Computed values

## LiCrPO4 (I-4)
GGA-PBE results
largest local spin magnetic moment μ_spin: 3.974 μ_B

## Na2InCrO4 (C2/m), +0.75% biaxial strain in the (001) plane
GGA-PBE results
largest local spin magnetic moment μ_spin: 2.849 μ_B
strain energy per atom: 0.729 meV atom⁻¹
average in-plane stress (tensile positive): 1.571 GPa

## rhombohedral titanium iron chloride TiFeCl6 (No. 146)
r2SCAN+rVV10 results
largest local spin magnetic moment μ_spin: 3.746 μ_B

## CsNi2F5 (Imma)
PBE+U results
largest local spin magnetic moment μ_spin: 1.840 μ_B

## monoclinic manganese nickel fluoride MnNi3F8 (No. 10), -1.6% (001) biaxial strain
GGA-PBEsol results
largest local spin magnetic moment μ_spin: 4.395 μ_B
strain energy per atom: 2.310 meV atom⁻¹
average in-plane stress (tensile positive): -1.744 GPa

## orthorhombic cadmium iron chromium oxide CdFeCr2O6 (No. 26)
PBE+U results
largest local spin magnetic moment μ_spin: 4.250 μ_B

## cubic lanthanum cobalt titanium oxide La2CoTiO6 (No. 225)
HSE results
remark: doubtful: the run may have ended in a false, metastable or unconverged electronic or spin state
largest local spin magnetic moment μ_spin: 0.920 μ_B
expt.: La2CoTiO6 (P21/c): ordered moment 2.88 μB (for Co, 1.5 K, neutron powder diffraction)

## trigonal lithium magnesium vanadium oxide Li2MgV3O8 (No. 159)
r²SCAN results
largest local spin magnetic moment μ_spin: 1.000 μ_B

## rhombohedral CuCrS2 (copper chromium disulfide) (No. 160), +2% (0001) biaxial strain
GGA-PBEsol results
largest local spin magnetic moment μ_spin: 2.845 μ_B
strain energy per atom: 5.867 meV atom⁻¹
average in-plane stress (tensile positive): 3.100 GPa
expt.: unstrained CuCrS2 (R3m): ordered moment 2.37 μB (for Cr, by neutron diffraction)

## MnFeO3 (R3c), at 6 GPa
GGA-PBEsol results
largest local spin magnetic moment μ_spin: 2.216 μ_B

## orthorhombic cesium strontium vanadium oxide CsSrVO4 (No. 19)
PBE+U results
largest local spin magnetic moment μ_spin: 0.000 μ_B

## triclinic vanadium thallium oxide V4TlO8 (No. 1)
r²SCAN results
largest local spin magnetic moment μ_spin: 1.680 μ_B

## trigonal CoCl2 (cobalt chloride) (No. 164)
GGA-PBEsol results
largest local spin magnetic moment μ_spin: 2.528 μ_B
expt.: CoCl2 (rhombohedral, R-3m): ordered moment 3.1 μB (for Co, neutron diffraction)

## orthorhombic EuY4Ge2Si2 (No. 64)
PBE+U results
largest local spin magnetic moment μ_spin: 6.710 μ_B

## HfMo2TiO8 (P2/m), +1% uniaxial strain along [001]
HSE results
largest local spin magnetic moment μ_spin: 1.073 μ_B

## rhombohedral cesium sodium cobalt fluoride Cs2NaCoF6 (No. 166), -0.5% (0001) biaxial strain
r2SCAN+rVV10 results
largest local spin magnetic moment μ_spin: 3.115 μ_B
strain energy per atom: 0.209 meV atom⁻¹
average in-plane stress (tensile positive): -0.410 GPa

## Mn2P2O7 (C2/m), started as C2
GGA-PBEsol results
remark: not the ground state
largest local spin magnetic moment μ_spin: 4.483 μ_B

## monoclinic sodium iron oxide Na4FeO3 (No. 9), in the ferromagnetic phase
WC results
largest local spin magnetic moment μ_spin: 3.034 μ_B

## trigonal Li2FeP2S6 (No. 149), +0.5% (0001) biaxial strain
PBEsol+U results
largest local spin magnetic moment μ_spin: 3.678 μ_B

## CdMnSe2 (P3m1), on the lattice of CdZnSe2
rSCAN results
largest local spin magnetic moment μ_spin: 4.398 μ_B

## rhombohedral lanthanum bismuth iron oxide LaBi2FeO6 (No. 146), under 10 GPa
DFT-LDA results
largest local spin magnetic moment μ_spin: 4.047 μ_B

## FeZnAsCl (Cm), +1.2% biaxial strain in the (001) plane
DFT-LDA results
largest local spin magnetic moment μ_spin: 3.196 μ_B

## GdAu2Al (Pnma)
PBE+U results
largest local spin magnetic moment μ_spin: 6.940 μ_B

## orthorhombic yttrium chromium boride Y3CrB7 (No. 63)
GGA-PBE results
largest local spin magnetic moment μ_spin: 1.090 μ_B

## RuNbO4 (Cmmm), at 15 GPa
LAK results
remark: doubtful
largest local spin magnetic moment μ_spin: 0.841 μ_B

## hexagonal molybdenum rhenium telluride MoReTe4 (No. 187)
GGA-PBE results
largest local spin magnetic moment μ_spin: 0.462 μ_B

## monoclinic Mn2STe (No. 6)
GGA-PBEsol results
largest local spin magnetic moment μ_spin: 3.517 μ_B

## trigonal lanthanum neodymium oxide LaNdO3 (No. 156), under biaxial strain of +1% in the (0001) plane, other dimensions fixed
GGA-PBE results
largest local spin magnetic moment μ_spin: 2.802 μ_B
strain energy per atom: 2.653 meV atom⁻¹
average in-plane stress (tensile positive): 2.980 GPa

## RbK5NiBi5 (Pmmn)
GGA-PBE results
largest local spin magnetic moment μ_spin: 0.000 μ_B

## hexagonal gadolinium aluminum boride GdAl3B3 (No. 194)
PBE+U results
largest local spin magnetic moment μ_spin: 6.900 μ_B

## orthorhombic strontium iron tungsten oxide Sr4FeWO8 (No. 65)
r²SCAN results
largest local spin magnetic moment μ_spin: 3.730 μ_B

## monoclinic sodium lithium chromium oxide NaLi3Cr2O6 (No. 13)
PBE+U results
largest local spin magnetic moment μ_spin: 2.120 μ_B